How well do first-principles methods describe B1 NdP?

Volume
- calculated, PET-OMat-S (machine-learned potential): 25.6 Å³/atom
- calculated, r2SCAN+rVV10: 25.55 Å³/atom
- calculated, r2SCAN meta-GGA: 25.76 Å³/atom
- calculated, GGA-PBEsol: 24.08 Å³/atom
- measured: 25.18 Å³/atom (diffraction)
- measured: 24.72 Å³/atom (diffraction)
- measured: 22.93 Å³/atom (diffraction)

Lattice constant a
- calculated, GGA-PBEsol: 5.775 Å
- measured: 5.83 Å (NaCl type (B1))
- measured: 5.84 Å (rock salt)
- measured: 5.862 Å (diffraction)
- measured: 5.826 Å (NaCl type)

Density
- calculated, GGA-PBEsol: 6.041 g/cm³
- calculated, r2SCAN+rVV10: 5.69 g/cm³
- calculated, r2SCAN meta-GGA: 5.65 g/cm³
- measured: 5.94 g/cm³ (X-ray)